Computed values

* MgLaRhGe2 [I-4m2, tetragonal], (100)-oriented surface, 12.5 Å thick film: HSEsol average DOS within approximately ±0.2 eV of the Fermi level 0.394 states/eV per atom
* Ti3TaGa2N2 [P3m1, trigonal], W dopant on a Ti site (WTi) (site 2 of 3), sublattice concentration 1/12: r2SCAN meta-GGA substitution energy 2.40 eV
* AgCrTiS4 [P2/m, monoclinic], Ni dopant on a Cr site (NiCr), sublattice concentration 1/4: PBEsol0 total spin magnetic moment of the cell 10 Bohr magnetons, maximum local spin moment 2.914 Bohr magnetons
* ordered Ta0.625Nb0.375C [P4/mmm, tetragonal], Hf dopant on a Ta site (HfTa) (site 2 of 2), sublattice concentration 1/10: r2SCAN meta-GGA unit cell dimension a 6.335 Å, unit cell dimension c 4.479 Å, average distance from the dopant site to its 6 nearest neighbors 2.254 Å, ΔV/V (per-atom volumes) 0.657 %
* CoPd2Ni5 [R3m, rhombohedral], Ag dopant on a Ni site (AgNi) (site 4 of 5), with 5% silver: DFT (PBEsol) average DOS within approximately ±0.4 eV of the Fermi level 1.377 states/eV per atom, spin polarization near EF -65.01 %, total spin magnetic moment of the cell 21.84 Bohr magnetons, maximum local spin moment 1.857 Bohr magnetons
* Sn5O6 [P21/c], Tl substituting for Sn (site 1 of 3), 5% Tl: MVS theoretical width of the largest electronic gap close to EF 1.264 eV, theoretical HOMO-LUMO gap 0.000 eV
* Ti2PdCu2 [P4/nmm, tetragonal], neutral Ti vacancy (VTi) (10-fold site), 40 atoms/cell: GAM average DOS within approximately ±0.4 eV of the Fermi level 0.691 states/eV per atom
* Rb2HfF6 [P-3m1, trigonal], Cs dopant on a Rb site (CsRb), sublattice concentration 1/6: MACE-MPA-0 (machine-learned potential) substitution energy -0.03 eV
* CdZn2S2Se [P63mc, hexagonal], (10-10)-oriented surface, 3.4 Å thick film: DFT (PBEsol) ionisation energy 5.70 eV
* Sr2MnPt7P3 [F222], B substituting for P (4-fold site), 1 in 6: DFT (PBEsol) average DOS within approximately ±0.4 eV of the Fermi level 0.447 states/eV per atom, spin polarization near EF 8.34 %, total spin magnetic moment of the cell 9.159 Bohr magnetons, maximum local spin moment 4.060 Bohr magnetons
* Sb2SSe2 [R-3m, rhombohedral], 2D form, 2L: DFT-LDA cleavage energy Ecl 0.32 J/m2
* CaZr2Zn6 [P6/mmm, hexagonal], neutral Zn vacancy (VZn), 27-atom supercell, elemental reference states: r2SCAN meta-GGA (remark: doubtful: the cell's symmetry or starting geometry may have kept it from a lower structure) E_form 1.69 eV
* Fe3Ni5 [Cmmm]: PET-OMat-S (machine-learned potential) mean atomic volume 11.1 Å³/atom
* Al2BAs3, (010) film, about 11 Å thick (on the ordered crystal's own axes): r2SCAN+D3(BJ) conduction band minimum below the vacuum level 4.04 eV
* V7Rh [I4/mmm, tetragonal], Cr dopant on a vanadium site (Cr_V) (next to 1 Rh and 13 V), sublattice concentration 1/28: MS1 average DOS within approximately ±0.4 eV of the Fermi level 0.948 states/eV per atom
* CrFe4Rh [F-43m, cubic], Au dopant on a Rh site (AuRh), sublattice concentration 1/4: rMGGAC average DOS within approximately ±0.4 eV of the Fermi level 0.908 states/eV per atom, spin polarization near EF 21.39 %, maximum local spin moment 3.102 Bohr magnetons
* TaW3SSe7 [P3m1, trigonal], neutral Se vacancy (VSe) (site 6 of 7), 36 atoms/cell: r2SCAN+rVV10 average DOS within approximately ±0.4 eV of the Fermi level 0.205 states/eV per atom
* ZnAl2Se4 [P-42m]: HSE06 hybrid DFT theoretical width of the largest electronic gap close to EF 3.096 eV, theoretical HOMO-LUMO gap 3.096 eV; vs lab value: ZnAl2Se4 (I-4): band gap = 3.52 eV (13 K, optical energy gap)
* SrPbHf2O6 [Amm2, orthorhombic], N dopant on an O site (NO) (site 4 of 4), sublattice concentration 1/18: HSE06 hybrid DFT substitution energy 5.32 eV
* InSbSe2 [R-3m], (11-20) surface, 14.6 Å film: r2SCAN meta-GGA WF 4.09 eV
* ordered SnS1.6Se0.4 [P-3m1, trigonal], Br dopant on a S site (BrS) (site 3 of 4), sublattice concentration 1/24: r2SCAN+rVV10 (remark: doubtful) substitution energy 0.19 eV
* HgGa4As4S [R3m, rhombohedral]: MACE-MPA-0 (machine-learned potential) mean atomic volume 24.4 Å³/atom
* PdNi3Se6 [R3, rhombohedral], neutral Ni vacancy (VNi) (site 3 of 3), 30-atom supercell, elemental reference states: r2SCAN meta-GGA E_form 1.31 eV
* InGa2P3 [C2/m, monoclinic], (100)-oriented surface, 17.9 Å thick film: DFT-LDA (remark: doubtful: it includes the strain energy of another functional's geometry) γ_surf 0.94 J/m2